{"compound": "FePtNi", "space_group": "I4mm", "method": "HSE06", "remark": "doubtful: it relaxed to a cell whose proportions differ from the given one's by over 8%", "C13 [GPa]": 164.4, "C33 [GPa]": 236.1, "C44 [GPa]": 115.8, "maximum site-projected spin moment [Bohr magnetons]": 3.535, "VRH Poisson's ratio": 0.308, "polycrystalline longitudinal sound velocity [km/s]": 4.858}
{"compound": "MgLu2GeO6", "space_group": "R3", "system": "+1.2% biaxial strain in the (0001) plane", "method": "revPBE0", "calculated smallest direct gap [eV]": 6.631}
{"compound": "SrRuO3", "space_group": "I4/mcm", "system": "-1% biaxial strain in the (110) plane", "method": "PBEsol", "lowest q = 0 optical phonon frequency ν_opt (minus sign if imaginary) [cm⁻¹]": -74.07}
{"compound": "Ta2Nb3VC3", "space_group": "P3m1", "method": "PET-OMAD-S (machine-learned potential)", "bulk modulus K [GPa]": 206}
{"compound": "Si5C", "space_group": "P3m1", "system": "at a pressure of 4 GPa", "method": "MEAM (force field)", "volume per atom [Å³/atom]": 16.3}
{"compound": "HfPtZn", "space_group": "Cmcm", "method": "HSE06", "remark": "without LO-TO splitting", "highest-frequency Γ mode without LO–TO splitting [cm⁻¹]": 222}
{"compound": "LuSbI6", "space_group": "C2", "system": "-1% isotropic strain within the (001) plane", "method": "RS-DDH", "calculated smallest direct gap [eV]": 3.591}
{"compound": "Nb5Hf", "space_group": "C2/m", "method": "HSE06", "remark": "without LO-TO splitting", "highest-frequency Γ mode without LO–TO splitting [cm⁻¹]": 197}
{"compound": "CsAcSeTe", "space_group": "R3m", "method": "PET-OMat-S (machine-learned potential)", "C44 [GPa]": 13.71, "VRH Poisson's ratio": 0.261, "polycrystalline longitudinal sound velocity [km/s]": 2.804, "polycrystalline transverse sound velocity [km/s]": 1.595, "Debye temperature ΘD from the average sound velocity [K]": 150.7}
{"compound": "MnTe", "space_group": "Cmc2_1", "system": "ε = +2.4% along [100], all other strain components zero", "method": "LMBJ", "magnetic moment [μB per atom]": 0.00}
{"compound": "ZnAl2O4", "space_group": "Cmcm", "method": "PBEsol", "bulk modulus K [GPa]": 215, "measured": "ZnAl2O4 (normal spinel, Fd-3m): bulk modulus = 202 GPa (powder)"}
{"compound": "CsVOBr4", "space_group": "C2", "method": "r²SCAN+D3(BJ)-ATM", "remark": "doubtful", "average electron effective mass [m_e]": 3.33}